beta-quartz-type beryllium difluoride, (10-11)-oriented surface, 10.0 Å slab
functional: GGA-PBE
calculated smallest direct gap: 5.807 eV

alpha-germanium(II) selenide (space group Pnma), nanosheet, layer number N = 1
functional: rev-vdW-DF2
calculated smallest direct gap: 1.138 eV
measured: GeSe (Pnma): smallest direct gap 1.52 eV (nanostructure, 4 layers, diffuse reflectance)